Simulation summary

## RbMn2PuBr8 [P-3]
r2SCAN+U results
volume: 35.3 Å³/atom

## TiNb3Ru4 [P4/mmm]
DFT (r2SCAN) results
volume: 15.5 Å³/atom

## Cs2KNaSn4 [Cmcm]
DFT (r2SCAN) results
volume: 42.5 Å³/atom

## MnFeB2 [P21/m]
DFT (r2SCAN) results
volume: 8.2 Å³/atom

## Na2SrZrCl8 [P2/m]
r2SCAN+rVV10 results
volume: 27.4 Å³/atom

## La2TiCuAs2O2 [P-4m2]
DFT (r2SCAN) results
volume: 18.9 Å³/atom

## C5H6AgClN4O6 [P-1]
r2SCAN+rVV10 results
volume: 10.4 Å³/atom
experiment: volume = 11.02 Å³/atom (295 K, diffraction)

## CaRh4P3 [P4/mmm]
DFT (r2SCAN) results
volume: 15.0 Å³/atom

## Pd6ZnAs [P4/mmm]
DFT (r2SCAN) results
volume: 14.8 Å³/atom

## Ca2Rh2Sn [Immm]
DFT (r2SCAN) results
volume: 22.0 Å³/atom

## Ba2SrPuO6 [P21/c]
r2SCAN+U results
volume: 17.2 Å³/atom

## C7H5BrO2 [C2/c]
r2SCAN+rVV10 results
volume: 10.7 Å³/atom